Computed values

| crystal | symmetry | case | functional | mean atomic volume [Å3/atom] | measured |
|---|---|---|---|---|---|
| Ga3PAs2 | Imm2, orthorhombic | - | LDA | 21 | - |
| HgMg3S2Se2 | P3m1, trigonal | biaxially strained by -2% in the (11-20) plane | r2SCAN | 25 | - |
| half-Heusler MgAuSn | - | under uniaxial strain of +2.4% in the [110] direction | PET-OMAD-S (machine-learned potential) | 22 | unstrained MgAuSn (F-43m): volume 21.95 Å³/atom (diffraction) |
| CuPt-ordered GaP0.5As0.5 | R3m, rhombohedral | under uniaxial strain of +1.5% in the [11-20] direction | PBE | 22 | - |
| InGa3Se3S | P3m1 | at 1 GPa | PBE+D3(BJ) | 24 | - |
| orthorhombic perovskite SrZrO3 | Pnma, orthorhombic | under uniaxial strain of -2% in the [010] direction | r2SCAN | 14 | unstrained SrZrO3 (Pnma): volume 13.79 Å³/atom (diffraction) |
| NaCl-type ZrAs | - | - | SevenNet-0 (machine-learned potential) | 21 | ZrAs (P63/mmc): volume 20.16 Å³/atom (diffraction) |
| cubic PbZrO3 | - | - | vdW-DF | 15 | PbZrO3 (Pbam): volume 14.25 Å³/atom (300 K, diffraction) |
| Sr2TiRuO6 | I4/m, tetragonal | - | PBE | 12 | - |
| Si6C | R3m, rhombohedral | under uniaxial strain of -0.75% in the [11-20] direction | GFN1-xTB (tight binding) | 19 | - |
| Ag6InSn | P4/mmm, tetragonal | biaxially strained by +2% in the (100) plane | PET-OMat-S (machine-learned potential) | 19 | - |
| In4Ga2P3Sb3 | P3m1, trigonal | - | PBEsol | 28 | - |
| RuPd2Pt3Si3 | Amm2, orthorhombic | - | PET-OMat-S (machine-learned potential) | 15 | - |
| Au2CdGeO4 | P-3m1, trigonal | - | PBE+D3(BJ) | 14 | - |
| InGa2AlO6 | Cm, monoclinic | - | MACE-MPA-0 (machine-learned potential) | 11 | - |
| Pd2Cu2InGa | P-6m2 | - | MACE-MPA-0 (machine-learned potential) | 15 | - |
| Hg2AsI | R3m, rhombohedral | biaxially strained by -1.6% in the (0001) plane | PBE | 36 | - |
| ordered Cd0.5Zn0.5Se | P3m1, trigonal | - | PBE | 27 | - |
| TaVCSi | R3m | +2.25% biaxial strain in the (0001) plane | PBE | 13 | - |
| sulvanite-type Cu3TaS4 | P-43m, cubic | - | PBEsol | 20 | - |
| NbTi3O8 | C2/m, monoclinic | - | PET-MAD-S 1.6 (machine-learned potential) | 11 | - |
| Na2PdC2 | P-3m1, trigonal | biaxially strained by +1.2% in the (0001) plane | PET-OMat-S (machine-learned potential) | 19 | - |
| CuAuBr2 | P3m1, trigonal | - | PBE+D3(BJ) | 23 | - |
| WMo3S5Se3 | Cm, monoclinic | biaxially strained by +0.8% in the (100) plane | PBE+D3(BJ) | 18 | - |